GFN1-xTB (tight binding) gives Al2 As3 Ga4 P3 (space group P1) (-2% uniaxial strain along [010]) an atomic volume of 22.3 Å³/atom.

PET-OMat-S (machine-learned potential) gives Si4 Ta1 Ti2 Zr1 (space group Pmmm) an atomic volume of 15.9 Å³/atom.

DFT-PBEsol predicts that strontium tin oxide (space group Imma) has an atomic volume of 13.2 Å³/atom. Measurements on SrSnO3 (Pnma) find a volume of 13.13 Å³/atom (diffraction).

SevenNet-l3i5 (machine-learned potential) predicts that NaBiTi2O6 (space group Fm-3m) has an atomic volume of 11.8 Å³/atom.

DFT-PBE predicts that N6 Nb4 Ta1 Zr1 (space group P3m1) has an atomic volume of 11.0 Å³/atom.

PET-OMat-S (machine-learned potential) predicts that monoclinic Nb6C5 has an atomic volume of 12.4 Å³/atom. In the lab, Nb6C5 (C2/m) shows a volume of 12.00 Å³/atom (diffraction).

DFT-PBE gives As1 Li2 Na1 (space group Fm-3m) an atomic volume of 16.8 Å³/atom.

DFT-PBEsol predicts that S1 Se2 Sn6 Te3 (space group C2/m) has an atomic volume of 28.1 Å³/atom.